First-principles data

## In2Al2PNSb2 (space group P-4m2, tetragonal), superlattice with 2/2 periodicity
r2SCAN meta-GGA results
atomic volume: 24 Å3/atom

## Cu3Al (space group Pmmn, orthorhombic)
SevenNet-l3i5 (machine-learned potential) results
atomic volume: 12 Å3/atom

## YNi (space group P63/mmc, hexagonal)
HSE06 hybrid DFT results
atomic volume: 21 Å3/atom
lab value: YNi (Pnma): volume 20.34 Å³/atom (diffraction)

## Hg2Ge2SeS (space group Pmm2), 1 + 1 superlattice
r2SCAN meta-GGA results
remark: doubtful: it relaxed to a cell whose proportions differ from the given one's by over 8%
atomic volume: 26 Å3/atom

## Y2Co4SiGe (space group C2/m, monoclinic), superlattice with 2/2 periodicity
DFT (PBEsol) results
atomic volume: 15 Å3/atom

## TiCuAu (space group P6/mmm), 2 + 2 superlattice
SCAN+rVV10 results
atomic volume: 15 Å3/atom

## Ca3Zn (space group P4/mmm)
DFT (PBEsol) results
atomic volume: 32 Å3/atom

## nickel monoboride (NiB) (space group Cmcm, orthorhombic)
HSE06 hybrid DFT results
atomic volume: 8 Å3/atom
lab value: volume 8.02 Å³/atom (diffraction)

## Y6Ru4ZnCd (space group P4/mmm, tetragonal), superlattice with 1/1 periodicity
PET-OMAD-S (machine-learned potential) results
atomic volume: 20 Å3/atom

## AgCuCoSn (space group Pmmm)
SevenNet-0 (machine-learned potential) results
remark: doubtful: it relaxed to a cell whose proportions differ from the given one's by over 8%
atomic volume: 16 Å3/atom

## In2SeS (space group P4/nmm, tetragonal), superlattice with 4/4 periodicity
HSE12s results
atomic volume: 24 Å3/atom

## SrCaTi2O6 (space group P4/mmm, tetragonal), superlattice with 1/1 periodicity
SOGGA results
atomic volume: 12 Å3/atom

## ScCu2Al3 (space group P6/mmm, hexagonal)
r2SCAN meta-GGA results
atomic volume: 16 Å3/atom

## InGaAl2Sb4 (space group P222)
r2SCAN meta-GGA results
atomic volume: 25 Å3/atom

## SrLaRh (space group Cmcm, orthorhombic)
SevenNet-l3i5 (machine-learned potential) results
atomic volume: 33 Å3/atom

## AgPtCu2 (space group P2/m), 3 + 3 superlattice
r2SCAN meta-GGA results
atomic volume: 14 Å3/atom